[LDA] orthorhombic HfSiO4(010) surface (space group Cmmm), 13.0 Å film: calculated band gap = 1.3 eV [measured: bulk HfSiO4 (amorphous): band gap 6.0 eV]
[PBEsol] tetragonal LiAg3(100) surface (space group I4/mmm), 4.0 Å film: calculated band gap = 0.0 eV
[PBEsol+D3] zinc-blende AlAs (space group F-43m), (110) surface, 22.3 Å film: calculated band gap = 0.9 eV [measured: bulk AlAs (F-43m): band gap 2.16 eV (298 K)]
[r2SCAN] monoclinic AgAsO2(001) surface (space group C2), 18.9 Å film: calculated band gap = 2.6 eV
[HSEsol] monoclinic Sn2Sb2Se5(010) surface (space group Cm), 5.9 Å film: calculated band gap = 1.8 eV
[PBE] monoclinic NaLaZrTiO6 (space group P2/m): calculated band gap = 2.0 eV
[revPBE] NbW2Mo (space group Cmm2), (010) surface, 4.5 Å film: calculated band gap = 0.0 eV
[PBEsol] tetragonal Li4WO4(101) surface (space group I4/m), 8.7 Å film (remark: doubtful: the gap is so narrow that the bands may be crossed or inverted): calculated band gap = 0.1 eV
[HSE06@PBE] monoclinic CaC2-II(010) surface, 4.1 Å film: calculated band gap = 4.8 eV
[HSE06] ScGaAl2O6 (space group R3): calculated band gap = 6.7 eV
[PBE] rhombohedral Au6Cu(11-20) surface (space group R-3m), 4.4 Å film: calculated band gap = 0.0 eV
[LDA] orthorhombic Al3GaP3As (space group Amm2): calculated band gap = 1.1 eV
[PBEsol] orthorhombic Hf3Co2Ge3(001) surface (space group Cmcm), 13.2 Å film: calculated band gap = 0.0 eV
[r2SCAN] tetragonal ZrSnSi2O8 (space group I-4m2): calculated band gap = 3.1 eV
[BLYP+D3] monoclinic ordered In0.5Al0.5N (space group Cm): calculated band gap = 1.4 eV [measured: In0.5Al0.5N (alloy, wurtzite, P63mc): optical gap 2.56 eV (film, sputtered on sapphire, degenerate n-type 10^20-10^21 cm-3, Burstein-Moss shifted)]
[rVV10] monoclinic SnGe3S2Se2 (space group Pm), nanosheet, 2 layers: calculated band gap = 1.1 eV
[LDA] L12 LaPd3 (space group Pm-3m): calculated band gap = 0.0 eV [measured: band gap 0 eV (a metal, no gap)]
[PBE] cubic HgTe(110) surface (space group F-43m), 9.4 Å film: calculated band gap = 0.6 eV [measured: bulk HgTe (zincblende, F-43m): band gap 0.0 eV (298 K, zero-gap, direct)]
[LDA] wurtzite AlN(11-20) surface (space group P63mc), 9.3 Å film: calculated band gap = 3.2 eV [measured: bulk AlN (wurtzite, P63mc): band gap 6.2 eV (300 K, direct)]
[r2SCAN+rVV10] trigonal In3NP2(11-20) surface (space group P3m1), 7.9 Å film: calculated band gap = 0.9 eV
[PBE] rhombohedral LiSbSn2O6 (space group R3): calculated band gap = 1.4 eV
[RPBE] β-tin Si (space group I41/amd), (001) surface, 4.6 Å film: calculated band gap = 0.0 eV [measured: bulk Si (diamond cubic, Fd-3m): band gap 1.12 eV (300 K, absorptance spectroscopy with Tauc analysis)]
[HSE06] trigonal ordered Mg0.5Zn0.5O (space group P3m1): calculated band gap = 3.5 eV [measured: Mg0.5Zn0.5O (alloy, P63mc): band gap 4.5 eV (film)]
[HSE06@PBE] cinnabar-type HgSe(10-10) surface (space group P3121), 9.8 Å film: calculated band gap = 1.9 eV [measured: bulk HgSe (F-43m): band gap 0.0 eV (zero-gap material)]